Calculated properties

When SrZn2 (Imma) is measured, the volume is 24.28 Å³/atom (diffraction). Within GGA-PBEsol, SrZn2 (I4_1/amd, tetragonal) is found to have a mean atomic volume of 24.5 Å^3/atom.
Within PET-MAD-S 1.6 (machine-learned potential), La2AgIn3 (P3m1, trigonal) is found to have a mean atomic volume of 27.2 Å^3/atom.
LaAgIn5 (P4/mmm, tetragonal) was studied in GGA-PBEsol, where its mean atomic volume equals 25.0 Å^3/atom.
LaNi3Zn2 (Cmmm, orthorhombic) was studied in SG4, where its mean atomic volume equals 15.0 Å^3/atom.
Al2NP (R3m) (-1.2% biaxial strain in the (0001) plane) was studied in HSE06+D3(BJ), where its mean atomic volume equals 14.2 Å^3/atom.
Ta2Hf5 (I4/mmm) was studied in GGA-PBEsol, where its mean atomic volume equals 20.5 Å^3/atom.
CaZn2WAs4 (I-42m) was studied in HISS, where its mean atomic volume equals 25.4 Å^3/atom.
NaMnSb (P4/nmm, tetragonal) was studied in GGA-PBEsol (remark: not the ground state), where its mean atomic volume equals 25.0 Å^3/atom.